First-principles data

Q: What does Kwant, on bands from HSE06 with spin-orbit coupling give for the zinc gallium oxide Zn2Ga2O5 (R3m, No. 160) (remark: or more)?
A: The zero-bias specific tunnel resistance is 5 log₁₀ of Ω cm².

Q: What does r2SCAN give for Ta2NbC2N (P63/mmc, No. 194)?
A: The atomic volume is 11.0 Å³/atom.

Task: estimate the r2SCAN result for the thallium silver sulfide TlAg3S2 (P-3m1, No. 164).
Answer: ΔHf -0.17 eV per atom
Measurements on TlAg3S2 (phase not stated) find a formation enthalpy of -128.4 kJ/mol (298 K, EMF).

Q: What does r2SCAN give for Si41C39 (P-4, No. 81)?
A: The bulk modulus is 221 GPa.

Q: What does r2SCAN give for CaLa2PdAu5In3 (I-4m2, No. 119)?
A: The intermediate-to-maximum principal plasma frequency ratio is 1, the solar absorptance of a flat surface is 28 %, the daylight transmittance at a film thickness of 10 nm is 48 %, the −ε1/ε2 at 633 nm is 1.61, the spectral reflectance at 633 nm is 76 % and the reflectivity difference ΔR between polarisations at λ = 633 nm is 1 points.

Q: What does Meep, on r2SCAN+U with the gap of HSE06 give for ilmenite NiTiO3?
A: The ER of the wire-grid polarizer (WGP) at 193 nm is 34.0 dB and the wire-grid polarizer transmittance at 193 nm is 27 %.

Task: estimate the r2SCAN result for the yttrium tantalum niobium oxide YTaNb2O6 (Amm2, No. 38).
Answer: ΔHf -2.99 eV per atom

Q: What does r2SCAN give for the (11-20) surface of KGa3Al2SnP6 (R3m)?
A: The specific surface energy is 0.85 J m-2.

Q: What does r2SCAN give for the tin selenide SnSe (Pbca, No. 61)?
A: The ΔHf is -0.43 eV per atom.
In experiments on SnSe (Pnma), the formation enthalpy is -83.27 kJ/mol, or -0.4315 eV/atom (298 K, Knudsen effusion mass spectrometry).

Task: estimate the derived from Eliashberg theory (on r2SCAN's linear response, with PBEsol's spin-orbit correction) result for intermetallic VWTc2 (Fm-3m, No. 225) (spin-orbit: if heavy).
Answer: defect-free depairing current density jdp 120 MA/cm²

Q: What does linear response in r2SCAN give for LiZn2GeO4 (I-42m) (spin-orbit: if heavy)?
A: The dimensionless e-ph coupling constant is 0.69.

Task: estimate the r2SCAN result for CdAu2SiS4 (P-4, No. 81).
Answer: ΔHf -0.45 eV per atom

Q: What does r2SCAN give for the (111) surface of Y3Se4 (Cmmm)?
A: The electron work function is 3.48 eV.

Q: What does r2SCAN+rVV10, harmonic give for the silver copper iodide Ag4CuI5 (I-4, No. 82) (element: Ag)?
A: The one-dimensional root-mean-square displacement of silver at 298 K from dispersion-corrected r2SCAN is 0.266 Å.

Q: What does r2SCAN give for intermetallic HfNb6Mo5 (P-3m1, No. 164)?
A: The density ρ is 9.83 g/cm^3, the cohesive energy per atom is 6.17 eV per atom and the density of states at the Fermi level is 0.81 per eV per atom.

Task: estimate the r2SCAN result for ordered Sn0.5Ge0.5(01-12) (R-3m, No. 166).
Answer: electron work function 4.59 eV

Task: estimate the r2SCAN result for Ba2SrAg3Cu3Si3Te12 (P1, No. 1).
Answer: ΔHf -0.61 eV per atom

Task: estimate the r2SCAN result for Sc2AsSe (P63/mmc, No. 194) (spin-orbit: if heavy).
Answer: phonon-limited resistivity at 300 K along the most conductive direction (r2SCAN, with any spin-orbit correction) 19.99 μΩ-cm, r2SCAN electrical resistivity anisotropy ratio (max/min, including any SOC correction) 3.84, electrical resistivity due to phonon scattering at 77 K in the Ziman approximation, using r2SCAN with any correction for spin-orbit interaction 2.99 μΩ-cm, (1/ρ)(dρ/dT) of the phonon-limited resistivity at 300 K in r2SCAN with any SOC correction 0.381 % per K, τ_Drude (300 K, r2SCAN, SOC-corrected where applicable) 14.1 fs and Drude plasma frequency from r2SCAN, SOC-corrected where applicable 3.61 eV

Task: estimate the Meep, on r2SCAN with the gap of HSE06 result for MgGaON (Pca21).
Answer: ER of the wire-grid polarizer (WGP) at 193 nm 10.1 dB and wire-grid polarizer transmittance at 193 nm 54 %

Q: What does r2SCAN+U give for CuNb2O6 (I222)?
A: The ΔHf is -2.49 eV per atom.

Q: What does r2SCAN give for GaHf4Ge3Te4 (P-42m)?
A: The bulk modulus is 41 GPa.

Q: What does derived from AMSET without the carriers' screening of phonons (r2SCAN's bands fitted to HSE06's, with spin-orbit coupling), and from the phonons' Boltzmann equation (r2SCAN+rVV10) give for Se2S (C2, No. 5) (temperature: 300)?
A: The ZT_max (n-type, T = 600 K, κph scaled from 300 K) is 0.61.

Task: estimate the r2SCAN result for Pb4Sn2TaSbO13(11-1) (C2, No. 5) (remark: may be polar).
Answer: specific surface energy 1.03 J m-2

Task: estimate the optB86b-vdW result for the titanium niobium tungsten oxide TiNb2WO8 (C2/m, No. 12).
Answer: calculated electronic band gap 0.00 eV

Task: estimate the HSE06 result for brookite TiO2.
Answer: calculated min. direct gap 3.91 eV, density ρ 4.16 g/cm^3 and formation energy with respect to competing phases 17 meV atom⁻¹
In the lab, it shows a band gap of 3.2 eV (brookite) and a density of 4.17 g/cm³ (brookite, theoretical density).

Q: What does r2SCAN give for full-Heusler Ru2TiSi?
A: The maximum directional lattice thermal conductivity at 300 K from the Boltzmann transport equation with r2SCAN is 33.27 W m⁻¹ K⁻¹.

Q: What does r2SCAN+rVV10 give for Cs2GeCl2F2 (Pnma, No. 62)?
A: The ΔHf is -2.32 eV per atom.

Q: What does r2SCAN give for KLiLaTaO5 (P4/nmm, No. 129)?
A: The position of the strongest infrared absorption line is 348 cm⁻¹, the IIR of the most intense line is 1855 km/mol per formula unit, the ΣI_IR/V (all modes) is 48.94 km/mol per Å³, the strongest IR peak intensity normalized to the sum of all IR intensities is 29 % and the frequency of the highest optical mode at q = 0 neglecting LO–TO splitting is 840 cm⁻¹.

Q: What does r2SCAN+rVV10 give for CuAuHg (F-43m)?
A: The ħω_p,a is 8.24 eV, the plasma frequency along the b axis is 8.24 eV, the plasma frequency ωp along c is 8.24 eV and the largest plasma energy ħω_p along any direction is 8.24 eV.

Task: estimate the r2SCAN with independent particles and G0W0's gap, at long wavelengths result for the hafnium oxide Hf8O15 (Imm2, No. 44).
Answer: Δn(ω→0) in the IPA 0.115 and index of refraction n(λ → ∞) at the independent-particle level 2.23

Q: What does perturbation theory (r2SCAN) give for the silver zinc oxide Ag2ZnO2 (P21/c, No. 14)?
A: The high-frequency dielectric constant used as input to AMSET is 6.5.

Q: What does HSE06+D3 give for WSeS (P-6m2) (temperature: 300)?
A: The component of the lattice thermal conductivity tensor along c at 300 K (DFT-HSE06, BTE) is 3.92 W m⁻¹ K⁻¹.